Formula; Symmetry; System; measured; Theory; Remark; Result
BiSb2GaSe6; Cm; sheet, 3 layers; -; BEEF-vdW; doubtful; electron affinity 5.2 eV
HgZn3S3Se; P3m1; -; -; GGA-PBEsol; -; "calculated widest gap near the Fermi level 0.421 eV; calculated gap between filled and empty levels 0.421 eV"
RuRh2Co2Al5(010) surface; Cm; 4.1 Å film; -; GGA-PBEsol; -; work function 4.7 eV
Ir3Co(11-20) surface; R-3m; 8.0 Å film; -; GGA-PBEsol; -; surface energy 3.2 J/m2
YCo2P2; P4/nmm; -; -; PBEsol+SOC; -; calculated band gap 0.0 eV
SrPdNiZn; R3m; -; -; r²SCAN+rVV10; -; density of states within about 0.4 eV of the Fermi level 0.477 states/eV per atom
Fe4Ni5; Immm; -; -; MACE-MPA-0 (machine-learned potential); -; formation energy 0.0 eV/atom
Rb6Li2Ag4Bi3Sb; Cm; -; -; r²SCAN; -; volume 36 Å³/atom
Sc5Ru4In(110) surface; P4/mmm; 9.1 Å film; -; mBEEF; -; work function 4.0 eV
Cr2Hf2C3; C2/m; -; -; r²SCAN; -; "density of states within about 0.2 eV of the Fermi level 0.567 states/eV per atom; shear modulus (Hill average) 147.0 GPa; Young's modulus (Hill average) 363.1 GPa; Poisson's ratio (Hill average) 0.235; longitudinal speed of sound in a polycrystal 6.450 km/s; transverse speed of sound in a polycrystal 3.797 km/s"
Y2CrMoCSi2; Cm; V substituting for Cr, 1 in 4; -; HSE; -; substitution energy -1.6 eV
Zr3Fe2Ir; P4/mmm; (110) surface, 6.8 Å film; -; HISS; -; magnetic moment 0.6 μB/atom
La2CuZnSi2(11-20) surface; P-6m2; 8.3 Å film; -; AM05; -; work function 2.9 eV
TaNbIn(100) surface; I4mm; 3.5 Å film; -; HSE; -; calculated band gap 0.0 eV
magnesium orthosilicate; P-3m1; point defect Ni_Mg (site 2 of 2), 1 in 12; -; TM; -; "net spin moment of the cell 2 μB; largest spin moment on one atom 1.611 μB"
Ti6CoCu5(001) surface; C2/m; 6.3 Å film; -; GGA-PBEsol; -; work function 4.1 eV
gallium(III) telluride; Cm; point defect V_Te^{0} (2-fold site), 35-atom cell; undoped Ga2Te3 (F-43m): band gap 1.1 eV (298 K); PBE0-1/3; -; "calculated widest gap near the Fermi level 2.227 eV; calculated gap between filled and empty levels 2.227 eV"
CuAlSeTe(010) surface; Cc; 12.2 Å film; -; mTASK; -; electron affinity 3.1 eV
InAl4As3Sb2; Cm; point defect In_As^{0} (site 2 of 3), 30-atom cell; -; sX-LDA; doubtful; "calculated widest gap near the Fermi level 0.389 eV; net spin moment of the cell 2 μB"
RhPt2Al3(110) surface; P4/mmm; 10.3 Å film; -; HSE; -; density of states within about 0.2 eV of the Fermi level 0.241 states/eV per atom
Pd3S(100) surface; Cmcm; 14.6 Å film; -; GGA-PBEsol; -; density of states within about 0.2 eV of the Fermi level 0.461 states/eV per atom
Sc5Al3; P4/mmm; -; -; r²SCAN; -; density of states within about 0.4 eV of the Fermi level 0.833 states/eV per atom
LaScAgGa(110) surface; F-43m; 12.6 Å film; -; HISS; -; density of states within about 0.2 eV of the Fermi level 0.528 states/eV per atom
LaPd4Sn2(101) surface; I4/mcm; 8.8 Å film; -; PET-OMat-S (machine-learned potential); -; surface energy 1.0 J/m2
calcium stannate; R-3; point defect Cd_Sn, 1 in 6; undoped CaSnO3 (R-3): band gap 4.4 eV (powder, optical absorption); PBEsol+U; -; "calculated widest gap near the Fermi level 2.316 eV; calculated gap between filled and empty levels 0.423 eV"
Zr2RhCo; Cmcm; -; -; MACE-MPA-0 (machine-learned potential); -; volume 18 Å³/atom
Pt3Sb2(110) surface; Ibam; 16.7 Å film; -; PET-OMAD-S (machine-learned potential); -; surface energy 1.4 J/m2
Ni3GeSi2; P21/m; neutral Ge-on-Ni antisite (next to 1 Ge, 4 Ni and 5 Si), 24-atom cell; -; TM; -; density of states within about 0.4 eV of the Fermi level 0.423 states/eV per atom
Ti3Nb; Amm2; (010) surface, 9.5 Å film; -; HSE; -; density of states within about 0.2 eV of the Fermi level 0.681 states/eV per atom
InPb2I5; Fmmm; point defect I_Pb^{0} (site 2 of 2), 32-atom cell; -; r²SCAN; -; "mean outward shift of the defect site's first shell of neighbours 0.073 Å; largest shift of a host atom 0.529 Å"
Zr3Co3Zn2Hg; Amm2; -; -; GGA-PBEsol; -; volume 16 Å³/atom
δ-AuSn; P63/mmc; point defect Na_Sn, 1 in 16; -; HSE; -; density of states within about 0.4 eV of the Fermi level 0.295 states/eV per atom